Formula, Space group, System, Method, Result, observed
In3Al4As4Sb3, R3m, -, r²SCAN, lattice parameter a 4.291 Å; lattice parameter c 73.71 Å; density 4.736 g/cm3; average nearest-neighbor distance 2.571 Å, -
AuCl₃, P2₁/c, [100] axis strained uniaxially by -1%, HSE06+D3, lattice parameter a 6.644 Å; b 11.23 Å; lattice parameter c 6.671 Å; density 4.455 g/cm3; average nearest-neighbor distance 2.267 Å; minimum distance from Cl to its nearest neighbors 2.241 Å, "AuCl3 (P21/c): a = 6.57, b = 11.04, c = 6.44 Å (X-ray cell quoted from Acta Cryst. 11, on the paper's own axes); unstrained AuCl3 (P21/c): density 4.7 g/cm³"